Calculated properties

At the PW91 level, the point defect Pb(In) (site 1 of 2) in InGa₂N₃ (Cm) (1/4 substitution) (remark: doubtful: it includes the strain energy of another functional's geometry) shows a substitution energy of 2.21 eV.
At the LDA level, the point defect I(Br) in a sheet of Ge₂PBr (1/8 substitution) (remark: doubtful) shows an ionization energy of 5.65 eV.
According to rSCAN, the point defect N(O) (site 3 of 3) in Ta₂O₅ (Cmmm) (dopant: N, 20%) has a net spin moment of the cell of 1 μB and a largest spin moment on one atom of 0.299 μB.
According to vdW-DF, the (11-20) surface of AlZr (P-6m2) (10.8 Å film) (remark: doubtful: it includes the strain energy of another functional's geometry) has a surface energy of 1.24 J/m2.
At the PBE level, BaCaNb₂O₆ (Amm2) shows a lattice constant a of 8.144 Å, a lattice constant b of 5.736 Å and a lattice constant c of 5.795 Å.
At the revPBE level, the point defect V(Cd)× in CdZnSSe (R3m) (28 atoms/cell) (remark: doubtful: the moment doesn't fit the electron count, so bands are partly filled on this k-mesh) shows a calculated widest gap near the Fermi level of 1.667 eV and a calculated gap between filled and empty levels of 0.000 eV. When Cd0.5Zn0.5S0.5Se0.5 (wurtzite, P63mc) is measured, the band gap is 2.43 eV (film, 300 K, optical transmission).
According to PBEsol, Cr3Ga (Pm-3n) has a lattice constant a of 4.535 Å. Experimentally, it has a = 4.64 Å (Cr3Si type).
According to r²SCAN, As substituting for Te in a sheet of Hf3S2Se2Te2 (1 in 6) has a density of states within about 0.4 eV of the Fermi level of 0.100 states/eV per atom.